Relaxed structures from a DFT study of interstitial C in Ga2O3 (C2/m)

They can include metastable forms, forms that only their symmetry keeps from distorting, and reference structures, such as a clean host or a free molecule. Many lattices were held, and may come from another functional.

A supercell with the defect (1 C, 36 Ga and 54 O atoms, charge +4), relaxed in r2SCAN:
91
Lattice="0 9.1397 0 7.5287 4.5699 -5.651 -10.8849 0 -5.6579" pbc="T T T"
Ga -3.393 4.628 -10.651
O -1.467 4.75 -10.298
O -3.808 6.209 -9.859
O -3.66 9.203 -9.895
O -3.781 12.188 -9.851
Ga -2.691 7.665 -9.648
Ga -2.656 10.747 -9.65
O 0.22 9.101 -9.15
O 0.299 12.202 -9.162
O -5.991 4.596 -9.134
O -6.056 7.699 -9.073
C -1.23 5.082 -9.046
O -6.043 10.63 -9.039
O -0.093 5.738 -8.895
O -2.01 4.803 -8.106
O -2.171 7.627 -7.876
O -2.169 10.719 -7.874
Ga -5.43 4.594 -7.399
Ga -5.396 7.632 -7.373
Ga 0.698 9.11 -7.363
Ga 0.709 12.146 -7.351
Ga -5.418 10.665 -7.319
O 1.72 4.528 -7.08
Ga 0.735 6.037 -7.11
O -4.428 6.099 -7.068
O 1.688 7.567 -7.116
O 1.694 10.633 -7.061
O -4.448 3.072 -7.034
O -4.442 9.152 -6.979
Ga -8.639 7.494 -6.868
Ga -8.644 1.631 -6.809
Ga -8.712 4.581 -6.731
Ga 3.609 4.553 -6.698
Ga 3.615 7.625 -6.736
Ga -2.504 9.156 -6.736
Ga 3.603 10.633 -6.726
Ga -2.576 2.955 -6.6
Ga -2.576 6.197 -6.622
O -0.662 3.079 -6.064
O -6.788 4.598 -6.079
O -6.81 7.634 -6.089
O -0.627 9.141 -6.051
O 5.665 4.577 -5.968
O -0.683 6.089 -5.959
O 5.467 7.641 -5.993
O 5.466 10.656 -5.974
O -6.806 1.464 -5.93
O -2.727 4.556 -5.382
O -8.827 3.008 -5.301
O -8.846 6.15 -5.339
O 3.404 6.075 -5.343
O -2.693 7.627 -5.295
O 3.414 9.138 -5.328
O -2.684 10.662 -5.297
O 3.423 12.213 -5.322
Ga -6.91 3.16 -4.777
Ga -6.661 9.001 -4.766
Ga -0.759 10.681 -4.679
Ga -6.957 6.078 -4.617
Ga -0.794 7.615 -4.63
Ga 5.316 9.164 -4.615
Ga -0.849 4.571 -4.544
Ga 5.18 6.2 -4.546
Ga 5.2 12.121 -4.528
O -5.077 2.977 -4.27
O 1.063 4.573 -4.343
O -5.032 6.099 -4.323
O 1.106 7.639 -4.241
O -4.928 9.135 -4.212
O 1.11 10.656 -4.224
Ga 2.067 3.071 -4.037
Ga -4.087 4.546 -4.029
Ga 2.058 6.079 -4.048
Ga 2.14 9.148 -3.975
Ga -3.952 1.527 -3.939
Ga -3.969 7.57 -3.941
O -1.22 9.158 -3.562
O -1.132 3.009 -3.431
O -1.146 6.125 -3.401
O 2.558 3.091 -2.25
O -3.575 4.552 -2.265
O 2.56 6.03 -2.286
O -3.478 1.499 -2.179
O -3.488 7.61 -2.179
O 2.49 9.151 -2.109
Ga -0.773 9.129 -1.86
Ga -0.716 3.019 -1.629
Ga -0.714 6.104 -1.608
O 0.28 4.558 -1.354
O 0.288 1.421 -1.189
O 0.295 7.7 -1.225

A supercell with the defect (1 C, 64 Ga and 96 O atoms, charge +4), relaxed in r2SCAN:
161
Lattice="0 -12.1863 0 10.8849 0 5.6579 -2.7817 -6.0931 11.3065" pbc="T T T"
Ga -0.024 -12.127 0.631
O 1.906 -11.999 0.995
O -0.302 -7.58 1.384
O -0.283 -4.512 1.396
Ga 0.663 -9.105 1.674
Ga 0.69 -6.049 1.662
Ga 0.702 -2.968 1.67
O 3.671 -1.5 2.148
C 2.142 -11.669 2.249
O 3.563 -7.651 2.172
O 3.545 -4.568 2.223
O 3.279 -11.018 2.412
O 1.354 -11.946 3.18
O 1.19 -9.125 3.439
O 1.195 -6.077 3.434
O 1.192 -3.004 3.445
Ga 4.022 -7.632 3.965
Ga 4.051 -4.585 4
Ga 4.061 -1.556 3.964
Ga 4.093 -10.699 4.214
O 5.038 -9.169 4.195
O 5.068 -12.217 4.251
O 5.027 -6.119 4.255
O 5.053 -3.059 4.267
Ga 6.958 -12.199 4.643
Ga 6.964 -9.122 4.606
Ga 0.829 -7.584 4.594
Ga 6.945 -6.1 4.597
Ga 0.834 -4.576 4.585
Ga 6.964 -3.079 4.61
Ga 0.772 -13.816 4.716
Ga 0.764 -10.551 4.678
O 2.675 -13.659 5.224
O 9.013 -12.188 5.341
O 2.657 -10.655 5.332
O 8.822 -9.125 5.333
O 2.705 -7.625 5.292
O 8.841 -6.092 5.303
O 2.706 -4.555 5.308
O 8.833 -3.055 5.332
O 0.62 -12.184 5.892
O 6.754 -10.68 6.015
O 0.634 -9.113 6.015
O 6.767 -7.616 5.991
O 0.662 -6.087 6.022
O 6.778 -4.573 6.002
O 0.65 -3.069 6.033
O 6.777 -1.497 6.019
Ga 2.521 -12.184 6.693
Ga 2.523 -9.125 6.734
Ga 8.663 -7.575 6.704
Ga 2.552 -6.091 6.688
Ga 8.681 -4.571 6.706
Ga 2.547 -3.076 6.719
Ga 8.531 -10.555 6.818
Ga 8.565 -1.588 6.799
O -1.681 -13.72 7.002
O 4.431 -12.177 6.993
O -1.697 -10.678 6.979
O 4.44 -9.142 7
O 4.439 -6.088 7.049
O 4.44 -3.043 7.027
O 10.437 -10.561 7.105
O -1.686 -7.59 7.125
O -1.684 -4.6 7.133
O 10.477 -1.517 7.096
Ga -0.713 -15.239 7.309
Ga 5.419 -13.699 7.33
Ga -0.703 -12.191 7.272
Ga -0.736 -9.154 7.272
Ga 5.446 -7.615 7.312
Ga 5.455 -4.567 7.319
Ga 5.416 -10.663 7.361
Ga -0.637 -6.095 7.35
O 2.16 -13.711 7.818
O 8.259 -12.169 7.87
O 2.147 -10.673 7.858
O 8.219 -9.045 7.915
O 2.147 -7.602 7.861
O 8.323 -6.071 7.868
O 2.146 -4.584 7.892
O 8.247 -3.09 7.913
O -0.211 -9.22 9.036
O -0.206 -15.203 9.086
O 5.887 -13.708 9.106
O -0.225 -12.187 9.051
O 5.927 -10.666 9.114
O 5.868 -7.617 9.1
O 5.871 -4.564 9.107
O -0.262 -6.091 9.217
Ga 2.668 -13.691 9.585
Ga 8.774 -12.174 9.643
Ga 2.633 -10.674 9.635
Ga 2.723 -7.633 9.59
Ga 8.82 -6.077 9.631
Ga 2.688 -4.575 9.639
Ga 8.793 -9.114 9.657
Ga 8.804 -3.039 9.659
O 9.82 -13.684 9.888
O 3.649 -12.181 9.919
O 9.8 -10.654 9.889
O 3.645 -9.166 9.925
O 3.61 -15.221 9.972
O 9.803 -7.605 9.965
O 3.627 -6.098 10.018
O 9.807 -4.552 9.974
O -2.491 -16.894 10.132
Ga -0.525 -7.762 10.12
Ga -0.529 -16.658 10.195
Ga -0.598 -13.661 10.222
Ga -0.587 -10.703 10.243
Ga 5.553 -15.226 10.26
Ga 5.566 -12.189 10.278
Ga 5.563 -9.148 10.262
Ga 5.574 -6.093 10.251
O 1.302 -13.695 10.887
O 1.306 -7.606 10.877
O 7.471 -6.089 10.927
O 1.308 -16.827 11.048
O 7.471 -15.223 10.968
O 7.45 -12.202 10.961
O 1.291 -10.651 10.954
O 7.469 -9.143 10.969
O -0.747 -12.189 11.647
O -0.741 -9.059 11.644
O 5.416 -7.642 11.649
O -0.72 -15.301 11.687
O 5.384 -13.737 11.689
O 5.401 -10.667 11.68
O 5.414 -4.541 11.652
Ga 1.197 -15.108 12.201
Ga 1.482 -6.244 12.196
Ga 7.311 -7.641 12.289
Ga 7.317 -4.553 12.287
Ga 7.273 -13.722 12.384
Ga 1.129 -12.163 12.367
Ga 7.267 -10.674 12.384
Ga 1.157 -9.182 12.366
O 3.015 -15.297 12.736
O 3.031 -12.201 12.666
O 3.076 -9.13 12.686
O 3.203 -6.097 12.778
Ga 4.171 -16.733 13.022
Ga 4.024 -13.725 12.971
Ga 4.044 -10.684 12.968
Ga 4.169 -7.672 13.023
O 6.852 -6.096 13.397
O 6.945 -12.202 13.534
O 6.987 -15.288 13.562
O 6.983 -9.108 13.554
O 4.518 -13.723 14.737
O 4.527 -10.677 14.741
O 4.602 -16.773 14.806
O 4.609 -7.617 14.805
Ga 7.312 -6.125 15.094
Ga 7.398 -12.203 15.31
Ga 7.396 -9.133 15.348
Ga 7.387 -15.279 15.356
O 8.394 -13.75 15.607
O 8.398 -10.663 15.601
O 8.403 -7.53 15.736

A supercell with the defect (1 C, 36 Ga and 54 O atoms, charge +4), relaxed in HSE06:
91
Lattice="0 9.1259 0 7.529 4.563 -5.6313 -10.8985 0 -5.6559" pbc="T T T"
Ga -3.416 4.619 -10.584
O -1.487 4.741 -10.255
O -3.669 9.186 -9.875
O -3.822 6.211 -9.847
O -3.796 12.153 -9.842
Ga -2.705 7.654 -9.624
Ga -2.673 10.725 -9.624
O -5.972 4.587 -9.108
O 0.227 9.083 -9.118
O 0.299 12.18 -9.131
C -1.243 5.072 -9.014
O -6.048 7.684 -9.048
O -6.037 10.615 -9.012
O -0.111 5.712 -8.858
O -2.027 4.801 -8.08
O -2.201 7.617 -7.853
O -2.203 10.703 -7.849
Ga -5.432 4.586 -7.374
Ga -5.402 7.619 -7.351
Ga 0.691 9.091 -7.332
Ga -5.422 10.647 -7.297
Ga 0.698 12.124 -7.321
Ga 0.721 6.025 -7.075
O 1.669 7.549 -7.083
O -4.46 3.065 -7.01
O 1.698 4.519 -7.044
O -4.44 6.09 -7.045
O -4.456 9.136 -6.956
O 1.678 10.614 -7.033
Ga -8.652 7.479 -6.859
Ga -8.66 1.629 -6.804
Ga 3.588 4.542 -6.677
Ga -8.73 4.573 -6.722
Ga 3.605 7.611 -6.712
Ga -2.514 9.142 -6.718
Ga 3.591 10.611 -6.704
Ga -2.59 2.943 -6.566
Ga -2.59 6.193 -6.594
O -6.8 4.588 -6.073
O -6.825 7.628 -6.081
O -0.675 3.066 -6.046
O 5.458 7.628 -5.979
O -0.643 9.126 -6.036
O 5.456 10.634 -5.958
O -6.82 1.458 -5.918
O 5.678 4.568 -5.943
O -0.696 6.08 -5.937
O -2.738 4.545 -5.355
O -8.836 3.003 -5.284
O -8.855 6.137 -5.32
O 3.403 6.059 -5.31
O -2.703 7.611 -5.263
O 3.408 9.121 -5.296
O -2.696 10.643 -5.264
O 3.42 12.199 -5.288
Ga -6.919 3.161 -4.774
Ga -6.672 8.982 -4.755
Ga -0.766 10.66 -4.653
Ga -6.972 6.066 -4.597
Ga -0.804 7.598 -4.6
Ga 5.315 9.149 -4.59
Ga -0.855 4.561 -4.517
Ga 5.178 6.19 -4.524
Ga 5.195 12.1 -4.506
O -5.09 2.971 -4.262
O 1.059 4.565 -4.324
O -5.044 6.086 -4.314
O 1.103 7.622 -4.231
O -4.946 9.118 -4.204
O 1.108 10.64 -4.215
Ga 2.055 3.065 -4.023
Ga -4.107 4.537 -4.019
Ga 2.047 6.067 -4.032
Ga 2.123 9.132 -3.964
Ga -3.977 1.521 -3.928
Ga -3.993 7.557 -3.931
O -1.198 9.139 -3.531
O -1.123 3.003 -3.409
O -1.14 6.109 -3.377
O -3.609 4.54 -2.258
O 2.545 6.019 -2.274
O -3.516 1.491 -2.172
O 2.542 3.084 -2.241
O -3.526 7.594 -2.172
O 2.472 9.135 -2.101
Ga -0.75 9.112 -1.835
Ga -0.714 3.014 -1.612
Ga -0.712 6.089 -1.591
O 0.277 4.548 -1.338
O 0.292 1.426 -1.186
O 0.3 7.674 -1.222

A supercell with the defect (1 C, 36 Ga and 54 O atoms, charge +4), relaxed in PBEsol:
91
Lattice="0 9.148 0 7.5225 4.574 -5.6366 -10.8866 0 -5.6577" pbc="T T T"
Ga -3.398 4.611 -10.62
O -1.472 4.747 -10.273
O -3.669 9.2 -9.871
O -3.816 6.197 -9.834
O -3.798 12.188 -9.813
Ga -2.705 7.657 -9.629
Ga -2.672 10.746 -9.629
O -6.01 4.594 -9.116
O -6.07 7.698 -9.057
O 0.201 9.106 -9.128
O 0.284 12.214 -9.139
C -1.237 5.082 -9.019
O -6.063 10.633 -9.018
O -0.102 5.742 -8.866
O -2.029 4.804 -8.08
O -2.176 7.629 -7.859
O -2.171 10.727 -7.857
Ga -5.435 4.594 -7.385
Ga -5.398 7.635 -7.362
Ga 0.691 9.114 -7.345
Ga -5.42 10.672 -7.305
Ga 0.703 12.156 -7.331
O 1.712 4.53 -7.061
Ga 0.73 6.039 -7.081
O -4.438 6.1 -7.051
O 1.678 7.571 -7.096
O -4.458 3.072 -7.014
O -4.451 9.157 -6.959
O 1.681 10.639 -7.038
Ga -8.641 7.501 -6.862
Ga -8.65 1.631 -6.805
Ga -8.719 4.584 -6.722
Ga 3.6 4.553 -6.682
Ga 3.607 7.628 -6.718
Ga -2.51 9.162 -6.727
Ga 3.593 10.639 -6.709
Ga -2.584 2.958 -6.586
Ga -2.586 6.201 -6.604
O -6.794 4.6 -6.066
O -6.814 7.636 -6.077
O -0.67 3.082 -6.048
O 5.46 7.645 -5.972
O -0.635 9.146 -6.034
O -6.81 1.463 -5.916
O 5.652 4.577 -5.946
O -0.691 6.092 -5.934
O 5.457 10.662 -5.949
O -2.736 4.559 -5.366
O -8.833 3.005 -5.293
O 3.395 6.078 -5.326
O -8.853 6.155 -5.33
O -2.701 7.633 -5.279
O 3.405 9.143 -5.309
O -2.691 10.67 -5.285
O 3.411 12.22 -5.304
Ga -6.914 3.16 -4.767
Ga -6.661 9.007 -4.757
Ga -0.766 10.69 -4.664
Ga -6.964 6.083 -4.602
Ga -0.802 7.621 -4.608
Ga 5.308 9.167 -4.592
Ga -0.857 4.577 -4.521
Ga 5.175 6.197 -4.527
Ga 5.185 12.127 -4.504
O -5.082 2.977 -4.255
O 1.057 4.578 -4.328
O -5.039 6.102 -4.309
O 1.099 7.646 -4.217
O -4.932 9.141 -4.196
O 1.101 10.665 -4.202
Ga 2.055 3.074 -4.021
Ga -4.099 4.548 -4.016
Ga 2.048 6.085 -4.032
Ga 2.13 9.157 -3.961
Ga -3.959 1.526 -3.928
Ga -3.979 7.574 -3.928
O -1.237 9.167 -3.548
O -1.144 3.012 -3.418
O -1.156 6.133 -3.381
O -3.574 4.553 -2.256
O 2.564 6.035 -2.273
O -3.471 1.497 -2.171
O 2.563 3.094 -2.239
O -3.485 7.611 -2.17
O 2.494 9.159 -2.098
Ga -0.775 9.145 -1.85
Ga -0.717 3.025 -1.62
Ga -0.714 6.115 -1.592
O 0.275 4.566 -1.343
O 0.285 1.429 -1.185
O 0.292 7.716 -1.199
